Simulation summary

compound	symmetry	case	functional	remark	result	experiment
ilmenite-type SnMgO3	-	-	GGA-PBEsol	-	harmonic mean of the directional hole effective masses 1.813 mₑ	-
Mg2CaSb2	P-3m1	ε_[1-100] = +2.4%, uniaxial	PBE0@PBE	-	calculated smallest direct gap 2.398 eV	-
ZnMgO2	P3m1	-	HSE06@PBE	-	calculated energy band gap 3.40 eV	Mg0.5Zn0.5O (alloy): band gap 4.5 eV (film, metastable solid solution)
Hf3Sn3N8	R-3m	+1% biaxial strain in the (11-20) plane	PET-MAD-S 1.6 (machine-learned potential)	-	average volume per atom 13.3 A^3/atom	-
CuAl	R-3m	-1% biaxial strain parallel to (0001)	optB88-vdW	-	average volume per atom 13.8 A^3/atom	unstrained CuAl (C2/m): volume 14.03 Å³/atom (diffraction)
HfZrSnSe6	P3m1	+1% biaxial strain in the (0001) plane	PBE+D3(BJ)	-	calculated energy band gap 0.20 eV	-
Ge7Si	P3m1	+2% biaxial strain parallel to (0001)	GGA-PBE	-	average volume per atom 24.4 A^3/atom	-
HfZrO4	Pc	-2.4% biaxial strain in the (001) plane, other dimensions held	GGA-PBE	doubtful	electron effective mass m* 1.82 mₑ	-